Calculated properties

In experiments on CdAl2Se4 (I-4), the volume is 25.20 Å³/atom (diffraction). thiogallate-type cadmium aluminum selenide was studied in DFT-LDA, where its volume per atom equals 25 Å³/atom. Within HSE06 hybrid DFT, VLuNO [P4/mmm, No. 123] (under biaxial strain of +1.5% in the (001) plane) is found to have a volume per atom of 12 Å³/atom. In experiments on C18H12N6NiS4 (P-1), the volume is 12.44 Å³/atom (100 K, diffraction). C18H12N6NiS4 [P-1, No. 2] was studied in DFT-LDA, where its volume per atom equals 11 Å³/atom. When Ag3P11 (Cm) is measured, the volume is 20.31 Å³/atom (diffraction). Ag3P11 [Cm] was studied in DFT (PBEsol), where its volume per atom equals 20 Å³/atom.